First-principles data

1. Sc6CoNi3Zn2 [I4mm]: DFT-r2SCAN (remark: without LO-TO splitting) ω_max(Γ) 274 cm-1
2. In4N2PAs [Pm]: PET-OMAD-S (machine-learned potential) (remark: without LO-TO splitting) ω_max(Γ) 484 cm-1
3. BaCaBiF [P4/nmm]: DFT-PBEsol (remark: without LO-TO splitting) ω_max(Γ) 217 cm-1
4. CsRb2LiF4 [Imm2]: PBE0 (remark: without LO-TO splitting) ω_max(Γ) 361 cm-1
5. LuCuO2 [P63/mmc], (10-10) biaxial strain, ε = -1.5%: r2SCAN+D3(BJ)-ATM (remark: without LO-TO splitting) ω_max(Γ) 779 cm-1
6. Rh2ZnSi [P4/mmm]: DFT-PBEsol (remark: without LO-TO splitting) ω_max(Γ) 380 cm-1
7. MnCr2SnO6 [R3]: rigid-ion Morse (force field) (remark: without LO-TO splitting) ω_max(Γ) 788 cm-1
8. cadmium selenide (CdSe) [P42/mnm], under +3.6% shear between [110] and [001]: DFT-r2SCAN (remark: without LO-TO splitting) ω_max(Γ) 191 cm-1
9. ZnHg3Te4 [Amm2]: PET-OMat-S (machine-learned potential) (remark: without LO-TO splitting) ω_max(Γ) 149 cm-1
10. Hg2Zn3S2Te3 [R3m], (10-10) biaxial strain, ε = -1%: PET-OMat-S (machine-learned potential) (remark: without LO-TO splitting) ω_max(Γ) 304 cm-1
11. 1T-germanium ditelluride: r2SCAN+rVV10 (remark: without LO-TO splitting) ω_max(Γ) 165 cm-1
12. BaAg2Sn2 [I4/mmm], (100) biaxial strain, ε = -0.75%: DFT-HSE06 (remark: without LO-TO splitting) ω_max(Γ) 164 cm-1
13. TiRhAl2 [I4/mmm], P = 4.5 GPa: DFT-PBEsol (remark: without LO-TO splitting) ω_max(Γ) 365 cm-1
14. Al5P4Sb [R3m]: DFT-PBEsol (remark: without LO-TO splitting) ω_max(Γ) 443 cm-1
15. Cu2ZnBr4 [P-42m], at 3 GPa: GFN1-xTB (tight binding) (remark: without LO-TO splitting) ω_max(Γ) 217 cm-1
16. TiSn2Se6 [C2/m], uniaxially strained by -3.6% along [010]: r2SCAN+D3(BJ) (remark: without LO-TO splitting) ω_max(Γ) 275 cm-1
17. AuAlSnS4 [I-4], constrained to the AgAlSnS4 lattice: SevenNet-l3i5 (machine-learned potential) (remark: without LO-TO splitting) ω_max(Γ) 409 cm-1
18. Mg2AgAu4 [I4/mmm]: DFT-HSE06 (remark: without LO-TO splitting) ω_max(Γ) 245 cm-1
19. BaCa4Cd [P4/mmm], (001) biaxial strain, ε = +1.5%: HSEsol (remark: without LO-TO splitting) ω_max(Γ) 171 cm-1
20. NbP [Pnma]: DFT-HSE06 (remark: without LO-TO splitting) ω_max(Γ) 400 cm-1 [measured: NbP (I41md): highest zone-centre phonon = 391 cm⁻¹ (single crystal, Raman at room temperature)]
21. Pt5Zn [C2/m]: DFT-r2SCAN (remark: without LO-TO splitting) ω_max(Γ) 200 cm-1
22. AlInGa2As3Sb [Amm2]: DFT-r2SCAN (remark: without LO-TO splitting) ω_max(Γ) 324 cm-1
23. Ag4Sn2Se3STe2 [P1]: DFT-PBEsol (remark: without LO-TO splitting) ω_max(Γ) 325 cm-1
24. Ag2Ga2S3Te [C2], +1.5% biaxial strain in the (001) plane: DFT-r2SCAN (remark: without LO-TO splitting) ω_max(Γ) 333 cm-1